Calculated properties

monoclinic Mn3 S12 Sb4 Sm2 [C2/m] by BEEF-vdW (remark: 4f moments left out) -> spin moment of Mn 4.20 μB
rock-salt CaSe [Fm-3m] by BEEF-vdW (remark: without LO-TO splitting) -> highest zone-center phonon 160 cm-1 [expt.: highest zone-centre phonon = 168 cm⁻¹ (single crystal, infrared reflection)]
Ti3AlC2 [P63/mmc] by optB86b-vdW -> bulk modulus 163 GPa [expt.: bulk modulus = 165 GPa (sound velocities)]
kotoite-type Ni3(BO3)2 by DFT-LDA -> static dielectric constant 13.0
orthorhombic Ag11 K1 O16 V4 [Pbca] by r²SCANh -> lattice constant a 10.435 Å, lattice constant b 16.629 Å, lattice constant c 10.637 Å
CuAl2O4 spinel by rVV10 -> lattice constant a 8.189 Å [expt.: a = 8.082 Å (powder X-ray diffraction)]
monoclinic Al1 Ca2 Nb1 O6 [P21/c] by PBE+D3 -> electronic permittivity 4.58
orthorhombic Cl2 Hg1 [Pnma] by r2SCAN meta-GGA -> formation energy -0.79 eV/atom [expt.: formation enthalpy = -0.7749 eV/atom (orthorhombic)]
rock-salt AgBr [Fm-3m] by r²SCAN0 -> formation energy -0.60 eV/atom [expt.: formation enthalpy = -100.37 kJ/mol, or -0.52013 eV/atom (298 K)]
jamesonite (Pb4FeSb6S14), r2SCAN+D3 geometry by PBEsol+U (remark: D3 may have made this false; on the structure from r²SCAN+D3) -> electronic permittivity 12.8
spinel ZnCr2S4 [Fd-3m] by HSE06 hybrid DFT -> magnetic moment 0.86 μB/atom [expt.: saturation moment per atom = 0.8571 μB (single crystal, in a saturating field, 1.5 K, pulsed-field magnetisation)]
monoclinic F5 Nb1 [C2/m] by PBE0 (remark: it relaxed far from the starting structure) -> calculated least direct gap 8.01 eV